Calculated properties

MoNiRuW [Pmm2] was studied in LAK (remark: doubtful: it includes the strain energy of another functional's geometry), where its E_f equals 0.16 eV/atom. Within hybrid DFT (HSE06), C6CrMo2NbW2 [Cm] ((001) in-plane biaxial strain of -3.6%, no out-of-plane cell relaxation) is found to have a density of states N(E) averaged over approximately EF ± 0.4 eV of 0.220 states/eV per atom, an elastic strain energy of 84.34 meV per atom and a mean in-plane stress (negative in compression) of -40.45 GPa. Within HSEsol, a sheet of InCl3 (on the lattice of InBr3) is found to have an electron effective mass m* of 0.69 m0. Within r2SCAN+D3(BJ), ClGaSe [Pmmn] is found to have an E_f of -0.84 eV/atom. Experimentally, MnGe (P213) has a band gap of 0 eV (a metal, no gap). MnGe [P213] (spins up-up-down-down) was studied in PBEsol+SOC, where its computed bandgap energy equals 0.00 eV. Co2Cu2Pt [R-3m] was studied in EAM (force field), where its C44 equals 41.20 GPa, its VRH Poisson's ratio equals 0.360, its polycrystalline longitudinal elastic wave velocity vl equals 4.232 km s⁻¹, its S-wave velocity of the polycrystalline material equals 1.976 km s⁻¹ and its Debye temperature derived from elastic moduli equals 287.5 K. CuPd2Sn [P4/mmm] was studied in hybrid DFT (HSE06), where its density of states N(E) averaged over approximately EF ± 0.2 eV equals 0.352 states/eV per atom, its average Fermi velocity equals 8.021 10⁵ m/s, its shear modulus (VRH average) equals 46.53 GPa, its Hill-averaged Young's modulus equals 126.3 GPa, its C11 equals 188.7 GPa and its C12 equals 109.6 GPa. Within HSE06+D3(BJ), CH7N7O4 [Pc] (+3.6% biaxial strain in the (001) plane) (remark: doubtful) is found to have an electron effective mass m* of 8.29 m0. Within SevenNet-0 (machine-learned potential), NaCdPS4 [I-4] (remark: without LO-TO splitting) is found to have a highest optical phonon frequency at Γ of 470 cm⁻¹. CoIr9Ru2 [P4/mmm] (at 4.5 GPa) was studied in DFT (r2SCAN), where its magnetic moment equals 0.18 Bohr magnetons per atom. Within DFT-PBEsol, NaNbO3 [P4mm] ([001], [110] shear strain component = +5.4%) is found to have an electron effective mass m* of 0.49 m0. When C10H8Br2Cl2N2Pd (P-1) at ambient pressure is measured, the volume is 14.00 Å³/atom (150 K, diffraction). C10H8Br2Cl2N2Pd [P-1] (at 1 GPa) was studied in rVV10, where its volume per atom equals 12.7 Å³ per atom.